Computed values

Crystal; Space group; System; observed; Method; Remark; Computed band gap Eg [eV]
Bi2 Se1 Te2; -; freestanding sheet; -; PBE+D3; -; 0.90
CsCl-type CsF; -; -; CsF (Fm-3m): band gap = 10.0 eV; GW (G0W0@PBE); -; 9.01
ordered In0.5Al0.5As0.5Sb0.5; R3m; -; -; DFT (r2SCAN); -; 0.00
ordered Ga0.5Al0.5Bi; P-4m2; on the lattice of GaAlSb2; -; hybrid DFT (HSE06); -; 0.00
YPb2TaO6; P4/mmm; at 8 GPa; -; DFT-PBE; -; 1.52
H4 Li2 Ni1; I4/mmm; -; -; GW (G0W0@PBE); -; 1.39
ZrTiO4; I-4m2; -; ZrTiO4 (alloy, Pbcn): band gap = 3.65 eV (diffuse reflectance at room temperature); hybrid DFT (HSE06); -; 3.75
Li2 O2 Pd1; Immm; -2.25% uniaxial strain along [010]; -; r²SCAN+rVV10; -; 1.54
ordered W0.5Mo0.5S0.5Te1.5; P3m1; -; -; DFT-PBE; -; 0.25
ordered Ba0.5Sr0.5RuO3; Imm2; -; -; revPBE; -; 0.00
S1 Te1 W1; P-6m2; -; -; PBE+D3(BJ); doubtful: the gap is so narrow that the bands may be crossed or inverted; 0.04
Al1 B3 N4; P-43m; +4.5% uniaxial strain along [111]; -; HSE06@PBE; -; 4.84